{"formula": "Mg₂Sc₂Pd₃Pt₉", "sg": "Fmm2, no. 42", "xc": "r2SCAN", "formation energy [eV/atom]": -0.8}
{"formula": "Sc5PSe4", "sg": "I4/m", "xc": "SevenNet-l3i5 (machine-learned potential)", "volume [Å³/atom]": 20}
{"formula": "Ba₂WGaO₆", "sg": "Fm3̄m, no. 225", "xc": "LDA", "volume [Å³/atom]": 13}
{"formula": "Ca2OSe", "sg": "P4/nmm", "xc": "LDA", "remark": "doubtful: it includes the strain energy of another functional's geometry", "formation energy [eV/atom]": -2.6}
{"formula": "La₂SnBr₂", "sg": "P3̄m1, no. 164", "xc": "vdW-DF-C09", "lowest optical phonon at the zone centre (negative if imaginary) [cm⁻¹]": 72.61}
{"formula": "SnHg₂ZnTe₄", "sg": "P4̄m2, no. 115", "xc": "HSE12", "computed smallest direct gap [eV]": 1.074}
{"formula": "cubic titanium disulfide", "case": "+2% biaxial strain in the (110) plane", "observed": "unstrained TiS2 (C2/m): volume 39.12 Å³/atom (diffraction)", "xc": "GFN1-xTB (tight binding)", "volume [Å³/atom]": 19}
{"formula": "Ta₂Au₃", "sg": "I4/mmm, no. 139", "xc": "PET-MAD-S 1.6 (machine-learned potential)", "volume [Å³/atom]": 17}
{"formula": "CoAuCu₄Sn₆", "sg": "P3̄m1, no. 164", "case": "at 10 GPa", "xc": "r2SCAN", "lattice constant a [Å]": 4.000, "lattice constant c [Å]": 15.05, "density [g/cm³]": 9.732, "mean distance to the nearest neighbour [Å]": 2.529, "shortest distance from Cu to its first shell of neighbours [Å]": 2.423, "longest distance from Cu to its first shell of neighbours [Å]": 2.655}
{"formula": "Mn₃WO₆", "sg": "R3̄, no. 148", "case": "-1.5% uniaxial strain along [11-20]", "xc": "LDA", "remark": "not the ground state", "net magnetic moment [μB/atom]": 1.5}
{"formula": "Pd₂AuMg", "sg": "P4₂/mmc, no. 131", "case": "+1% uniaxial strain along [110]", "xc": "rev-vdW-DF2", "density of states within about 0.4 eV of the Fermi level [states/eV per atom]": 0.310}
{"formula": "cubic potassium niobate", "case": "+0.5% uniaxial strain along [001]", "xc": "PBEsol", "remark": "doubtful: two programs disagree under PBEsol", "extinction coefficient at 193 nm": 0.568}
{"formula": "Sr₂CoH₅", "sg": "I4mm, no. 107", "xc": "LDA", "remark": "doubtful", "mean electron effective mass [m_e]": 0.86}
{"formula": "ScPdLiAl", "sg": "I4̄m2, no. 119", "xc": "MACE-MPA-0 (machine-learned potential)", "volume [Å³/atom]": 16}
{"formula": "Y3Ni2Ag3", "sg": "P-62m", "case": "+1% biaxial strain in the (0001) plane", "xc": "PBEsol", "remark": "doubtful: the average over energy may be far from the value at the Fermi level itself, and can even change the other way", "density of states within about 0.2 eV of the Fermi level [states/eV per atom]": 0.721}
{"formula": "CaGaNO", "sg": "Pca21", "xc": "HSE06", "remark": "doubtful", "reflectance at 589 nm [%]": 11.67, "extinction coefficient at 589 nm": 0.000}
{"formula": "Co₂NiAl₄", "sg": "R3̄m, no. 166", "xc": "r2SCAN", "formation energy [eV/atom]": -0.5}
{"formula": "Pd₃Sn", "sg": "Fm3̄m, no. 225", "observed": "Pd3Sn (Pm-3m): volume 15.71 Å³/atom (diffraction)", "xc": "HSE06", "volume [Å³/atom]": 16}
{"formula": "Hf₄MoGa", "sg": "P4/mcc, no. 124", "xc": "SevenNet-0 (machine-learned potential)", "remark": "without LO-TO splitting", "highest zone-center phonon frequency [cm-1]": 246}
{"formula": "Sc₂TeS", "sg": "R3̄m, no. 166", "xc": "RPA@r²SCAN", "remark": "doubtful: it includes the strain energy of another functional's geometry", "formation energy [eV/atom]": -1.7}
{"formula": "USSe", "sg": "Pnma, no. 62", "case": "+0.5% uniaxial strain along [100]", "observed": "unstrained USSe (Pnma): saturation moment per atom 0.3633 μB (2 K, SQUID magnetometry)", "xc": "PBEsol+SOC", "net magnetic moment [μB/atom]": 0.5}
{"formula": "Ni3Al", "sg": "I4/mmm", "observed": "Ni3Al (Pm-3m): formation enthalpy -150.8 kJ/mol (298 K)", "xc": "PBEsol", "formation energy [eV/atom]": -0.4}
{"formula": "infinite-layer SrCuO2", "sg": "P4/mmm", "xc": "HSE06", "density of states within about 0.2 eV of the Fermi level [states/eV per atom]": 0.140}
{"formula": "NbFe₂Si", "sg": "Fm3̄m, no. 225", "xc": "r2SCAN", "density [g/cm³]": 7.896, "mean distance to the nearest neighbour [Å]": 2.514, "lattice constant a [Å]": 5.806, "mean distance from the Fe site to its 8 nearest neighbours [Å]": 2.514}